r2SCAN run on Y4MnFe2GaO12 (space group P2_1/c, no. 14) finished: max. AM spin splitting = 0.20 eV, average altermagnetic (AM) splitting of opposite-spin bands = 0.036 eV, energy by which the lowest altermagnetic ordering is favored over its best non-AM competitor = 3.5 meV per magnetic atom
r2SCAN run on RbKLiAlF6 (space group Pnma) finished: total magnetic moment per atom = 0.0 μB/atom
r2SCAN+rVV10 run on NiPtS2 (space group Pmna) finished: ρ_calc = 7.79 g/cm3, signed distance to the hull of all other phases (positive above) = 36 meV per atom, cohesive energy of the solid = 4.77 eV per atom
r2SCAN run on Fe2OsAl (space group P4/nmm) finished: shear modulus = 97 GPa, Young's modulus E = 249 GPa
r2SCAN+rVV10 run on gold chromium tin telluride AuCrSnTe5 (space group Pm, no. 6) finished: maximum magnetic moment on an individual atom = 3.20 μB, μ_0M_s = 0.00 T, magnitude of the spin polarisation of the Fermi-level density of states = 0.00 %, E(lowest non-FM order) − E(FM) = -52 meV per magnetic atom
r2SCAN run on Zr2SiO6 (space group P-1, no. 2) finished: average volume per atom = 11 Å3/atom
r2SCAN run on lanthanum manganese nitride LaMnN2 (space group C2, no. 5) finished: total magnetic moment per atom = 0.0 μB/atom
G0W0@r2SCAN (with r2SCAN's spin-orbit coupling added) run on HfTe2O5F2 (space group Cmme, no. 67) finished: calculated smallest direct gap from G0W0 with spin-orbit coupling = 5.82 eV, calculated minimum direct gap minus fundamental gap from G0W0 with spin-orbit coupling = 0.00 eV
HSE06 run on tantalum borate (space group I4_1/a, no. 88) finished: average volume per atom = 8 Å3/atom [observed: TaBO4 (I41/amd): volume 8.82 Å³/atom (diffraction)]
r2SCAN+rVV10 run on Lu3RhO6 (space group R-3) finished: formation energy = -3.2 eV per atom
r2SCAN run on zinc oxide Zn3O2 (space group Cm, no. 8) finished: formation energy = -1.3 eV per atom
r2SCAN+rVV10 run on Sc2WTe5 (space group P1) finished: average volume per atom = 28 Å3/atom
r2SCAN+rVV10 run on neodymium palladium antimonide Nd2Pd3Sb4 (space group P2_1/m, no. 11) finished: formation energy = -0.9 eV per atom
r2SCAN+rVV10 run on Cs3RbCr3GeBr6Cl6 (space group R-3m, no. 166) finished: average volume per atom = 28 Å3/atom
r2SCAN run on molybdenum monoxide (space group P-3m1, no. 164) finished: ρ_calc = 7.19 g/cm3, cohesive energy of the solid = 5.61 eV per atom, density of states at the Fermi level = 0.213 per eV per atom
HSE06 run on BaCaCrF7 (space group P2/c) finished: total magnetic moment per atom = 0.3 μB/atom
r2SCAN run on CaB2TeO6 (space group P1, no. 1) finished: formation energy = -2.3 eV per atom
r2SCAN+U run on Y2NiSiO6 (space group P2_1/c, no. 14) finished: average volume per atom = 10 Å3/atom
r2SCAN run on MgAl2SiO6 (space group C2/m, no. 12) finished: total magnetic moment per atom = 0.0 μB/atom
r2SCAN run on aluminum rhodium zirconium oxide AlRhZrO5 (space group P-1, no. 2) finished: average volume per atom = 12 Å3/atom
r2SCAN run on chromium tungsten oxide Cr3W2O15 (space group I-4, no. 82) finished: average volume per atom = 18 Å3/atom
r2SCAN run on Ag4Fe2InAlO8 (space group C2/m) finished: total magnetic moment per atom = 0.0 μB/atom
r2SCAN run on Ca3AsN (space group Pnma, no. 62) finished: ρ_calc = 3.26 g/cm3, signed distance to the hull of all other phases (positive above) = -132 meV per atom, cohesive energy of the solid = 4.08 eV per atom
r2SCAN run on HfZrMn4 intermetallic (space group R3m, no. 160) finished: total magnetic moment per atom = 0.7 μB/atom